First-principles data

crystal	symmetry	case	theory	remark	highest zone-center phonon frequency [cm-1]	experimental value
In2Te5	I4/m	-1.5% biaxial strain in the (001) plane	GGA-PBEsol	without LO-TO splitting	188	-
aluminum diboride	P6/mmm, #191	-1% [0001] uniaxial strain	r²SCAN	without LO-TO splitting	1003	unstrained AlB2 (hexagonal AlB2-type, P6/mmm): highest zone-centre phonon = 980 cm⁻¹ (Raman scattering)